DFT results

- Ta11VN12 (R32): r2SCAN E_f -1.33 eV atom⁻¹
- ecandrewsite (ZnTiO3): G₀W₀@r²SCAN (with r²SCAN's spin-orbit coupling added) computed lowest direct energy gap at the G0W0 level including spin–orbit interaction 5.09 eV, computed minimum direct gap minus fundamental gap from G0W0 with spin-orbit coupling 0.02 eV
- AgPtPS2 (Cmc21), (010) surface: r2SCAN surface formation energy 0.65 J/m2
- Cs3Tb2Br9 (R-3c): r²SCAN+rVV10 E_f -2.17 eV atom⁻¹
- Mg3Al14O24 (Cm), element: O: r²SCAN, initial state alone average O 1s binding energy in the initial-state approximation 526.49 eV, initial-state ΔE_B of O 1s (max − min over sites) 2.16 eV
- ordered Hf0.5Zr0.5O2 (P-4m2), substitutional bismuth on the hafnium site (Bi_Hf): the study of a defect (r²SCAN, against HSE06's band edges) ΔH_f of the defect at E_F = E_VBM + E_g/2 in its most favorable growth limit 0.34 eV
- CaNiSi2 (Cmcm): r2SCAN cell volume per atom 16.7 Å³/atom
- Ca2GeO4 (Pbam): r²SCAN+rVV10 bulk modulus B_0 147 GPa
- ordered Mg0.75Cd0.25Te (P-4m2), interstitial sodium atom (Na_i): r²SCAN+rVV10 (remark: may include the filling of a band) single-atom sodium binding energy in the host -0.79 eV, voltage on addition of one Na atom -0.79 V
- Na6MgO4 (P6_3mc): r²SCAN+rVV10 net magnetic moment μ 0.00 μB/atom
- Ta2Al4C5 (R-3m): r2SCAN shear modulus of elasticity 153 GPa, modulus of elasticity 374 GPa
- V5Sb4 (I4/m), treated as non-magnetic: r2SCAN bulk modulus B_0 87 GPa
- Cs12Hg11GeSb12Se36 (Cm): HSE06 computed band gap including spin-orbit coupling 1.69 eV, theoretical density 5.46 g/cm3, formation energy with respect to competing phases 46 meV/atom
- In5Pb (131) (Cmmm): r2SCAN surface formation energy 0.34 J/m2
- Tl2SnAs2O6 (P-3m1): HSE06 computed band gap E_g 3.39 eV
- YCoSn (Pnma), neutral Y vacancy: r2SCAN total magnetic moment difference (cell with one vacancy minus perfect cell) 0.38 μ_B
- SrMn2(PO4)2 (P-1): r²SCAN+U cell volume per atom 13.2 Å³/atom
- SrNiSn3 (I4mm): PBEsol shear modulus of elasticity 28 GPa, modulus of elasticity 73 GPa
- LuBi16Mg7O48 (100) (Fmmm): r2SCAN surface formation energy 1.05 J/m2
- Nb4MoC4 (001) (I4/m): the study of adsorption in HSE06 (starting from r²SCAN's structures) energy of hydrogen adsorption with the Heyd–Scuseria–Ernzerhof (HSE06) functional -0.70 eV, energy of nitrogen adsorption with the Heyd–Scuseria–Ernzerhof (HSE06) functional -1.65 eV, HSE06 adsorption energy difference ΔE_H* − ΔE_N* 0.947 eV
- Cs2BaP2O6 (R-3m): r²SCAN+rVV10 theoretical density 4.49 g/cm3, formation energy with respect to competing phases 9 meV/atom, atomisation energy per atom 5.21 eV atom⁻¹
- ZnAl2O4 spinel (Fd-3m): r²SCAN+U cell volume per atom 9.4 Å³/atom; vs experiment: volume 9.46 Å³/atom (diffraction)
- AuSn7Ge16O48 (C2): r2SCAN shear modulus of elasticity 50 GPa, modulus of elasticity 123 GPa
- orthorhombic BaGeO3: HSE06 computed band gap E_g 5.50 eV
- Mg3Nb2O8 (C2/m): r2SCAN cell volume per atom 13.1 Å³/atom
- SrCu2O2 (I4_1/amd): r²SCAN+U cell volume per atom 14.5 Å³/atom
- LaAu3Al4 (P4/mmm): r2SCAN E_f -0.70 eV atom⁻¹
- PaN (Fm-3m): r2SCAN theoretical density 13.46 g/cm3, formation energy with respect to competing phases -160 meV/atom, atomisation energy per atom 7.37 eV atom⁻¹, density of states at the Fermi level 0.55 per eV per atom
- Bi3SbTe6 (R3m), (0001) surface: r²SCAN+D4 surface formation energy 0.13 J/m2
- zinc-blende GaAs: DD-r²SCANH with spin-orbit coupling bandgap difference (lowest direct − fundamental, DD-r2SCANH) 0.00 eV
- Na2SiO3 (Cmc2_1): r2SCAN electronic dielectric permittivity ε_el (r2SCAN meta-GGA) 2.33
- La3MgCu3 (Cmcm): r2SCAN E_f -0.14 eV atom⁻¹